Simulation summary

At the DFT (PBEsol) level, a (100) slab of θ-Al2O3 (C2/m) (d_slab = 17.4 Å) (remark: doubtful: it includes the strain energy of another functional's geometry) shows a surface energy of 0.7 J/m². Measurements on Al2O3 (phase not stated) find a mean surface energy of 0.905 J/m² (face).
According to DFT (PBEsol), a (110) slab of half-Heusler NiLuSb (d_slab = 8.7 Å) has a surface energy of 1.5 J/m².
According to DFT (PBEsol), MgO (Fm-3m) has a formation enthalpy of -2.8 eV per atom. In the lab, it shows a formation enthalpy of -601 kJ/mol (cubic).
According to PBE0@PBE, a (11-20) slab of GeSi3 (P3m1) (3.9 Å film with H-terminated surfaces) has a theoretical lowest direct band-gap energy E_dir of 4.592 eV.
According to HSE06 hybrid DFT, a sheet of hexagonal GeSb2Te4 (R-3m) (2 layers) has a theoretical lowest direct band-gap energy E_dir of 0.671 eV.
According to DFT-LDA, a (11-20) slab of YNaAsBr (R3m) (d_slab = 16.5 Å) has a surface energy of 0.8 J/m².
At the DFT (PBE) level, ZnCdS2 (P3m1) shows a lattice constant a of 4.008 Å, a c of 6.631 Å, a crystallographic density Dx of 4.355 g/cm3, a mean nearest-neighbour distance of 2.412 Å and a minimum interatomic distance of 2.351 Å.
According to DFT (PBEsol), Na4SiGeS4O2 (Cm) has an effective mass of electrons of 0.41 m_0.
According to DFT (PBEsol), a neutral phosphorus interstitial in AlGaPAs (R3m) (vs. pure elements, 28 atoms/cell) has a ΔEf of 2.8 eV.
At the rev-vdW-DF2 level, ZrPbS3 (Cm) shows an average volume per atom of 25 Å³/atom. In experiments on ZrPbS3 (Pnma), the volume is 23.63 Å³/atom (diffraction).
At the PBE+D3(BJ) level, a free-standing 2D crystal of Sc2Sb2S3Te3 (Cm) (1-layer) shows a formation enthalpy of -0.8 eV per atom.
According to HSE06@PBE, a free-standing 2D crystal of Ga4Te3Se (remark: doubtful) has an electron affinity (EA) of 3.7 eV.
According to DFT (PBE), ScGa2InO6 (Cm) has a theoretical energy band gap of 2.4 eV.
According to DFT (PBEsol), a (11-20) slab of AlTi2C MAX phase (P6_3/mmc) (d_slab = 7.6 Å) has a mean nearest-neighbour distance of 2.208 Å, a z_max − z_min of the slab's atomic positions of 5.967 Å and a minimum interatomic distance of 1.994 Å.
At the PET-OMat-S (machine-learned potential) level, Zn3CdMgS5 (R3m) shows a formation enthalpy of -0.9 eV per atom.
According to RPBE, a (100) slab of Ti4CS (I-4m2) (d_slab = 4.5 Å) (remark: doubtful: it includes the strain energy of another functional's geometry) has a surface energy of 1.0 J/m².
At the DFT (PBE) level, a neutral arsenic vacancy (next to 1 Al and 3 Ga) in AlGaAs2 (P3m1) (32-atom supercell at +2.4% (0001) epitaxial strain) shows an average outward displacement of the defect's nearest neighbors of -0.117 Å and a maximum change in position of a host atom of 0.444 Å.
At the MACE-MPA-0 (machine-learned potential) level, Ga2NP (P3m1) shows an average volume per atom of 16 Å³/atom.
At the SCAN level, a (11-20) slab of AlScSb2 (R3m) (d_slab = 6.7 Å) (remark: doubtful: the cell's symmetry or starting geometry may have kept it from a lower structure) shows an electron affinity (EA) of 4.4 eV.
According to PBE+rVV10L, W2TiMoSe8 (Pmm2) has a density of states within about 0.4 eV of the Fermi energy of 0.309 states/eV per atom.
At the r2SCAN meta-GGA level, a neutral Si vacancy (site 1 of 2) in SnSi4Ge5 (Cm) (30-atom cell, from the pure elements) (remark: doubtful: it includes the strain energy of another functional's geometry) shows a ΔEf of 2.0 eV.
According to LDA (VWN), NaLiBi2O6 (R32) (remark: doubtful: it includes the strain energy of another functional's geometry) has a ΔH_mix relative to LiBiO3 (R-3c) and NaBiO3 (R-3c) of 23.16 meV atom⁻¹.
At the PET-OMAD-S+D3(BJ) (machine-learned potential) level, In3Se2S (Cm) shows an average volume per atom of 26 Å³/atom.
According to DFT (PBE), a (001) slab of fcc Ti (d_slab = 8.1 Å) has an electron work function of 4.1 eV. Experimentally, Ti (hcp, P63/mmc) has a work function of 4.33 eV.
At the r2SCAN+rVV10 level, a neutral In vacancy (next to 1 P and 3 Sb) in In2PSb (R3m) (32-atom cell, from the pure elements) (remark: doubtful: it includes the strain energy of another functional's geometry) shows a ΔEf of 2.2 eV.
At the DFT (PBE) level, a slab model of the (100) surface of Ta3B2 (thickness ~9 Å, V replacing the outermost Ta atoms) shows an electron work function of 4.2 eV.
At the DFT (PBE) level, a (001) slab of Bi2In2Ni3 (C2/m) (d_slab = 10.4 Å) shows a mean nearest-neighbour distance of 2.601 Å, a z_max − z_min of the slab's atomic positions of 8.923 Å and a minimum interatomic distance of 2.485 Å.
According to DFT (PBE), Ga2SbP (P-4m2) has a ΔH_mix relative to GaP (F-43m) and GaSb (F-43m) of 67.16 meV atom⁻¹.
According to r2SCAN meta-GGA, a (11-20) slab of ScGaN2 (R3m) (d_slab = 9.9 Å) (remark: doubtful: it includes the strain energy of another functional's geometry) has a surface energy of 1.5 J/m².
According to DFT (PBE), WAl6O12 (R-3) has a crystallographic density Dx of 5.040 g/cm3, a mean nearest-neighbour distance of 1.884 Å, a lattice constant a of 8.689 Å, a c of 8.128 Å and an average distance between Al and its 6 nearest neighbours of 1.955 Å.
According to SevenNet-0 (machine-learned potential), CoCuSn (P63/mmc) has a formation enthalpy of 0.2 eV per atom.
At the DFT (PBEsol) level, SnSrO3 (R-3) shows a theoretical largest energy gap near the Fermi level of 2.819 eV and a theoretical HOMO-LUMO gap of 2.819 eV. In experiments on SnSrO3 (orthorhombic perovskite, Pnma), the band gap is 4.27 eV (indirect).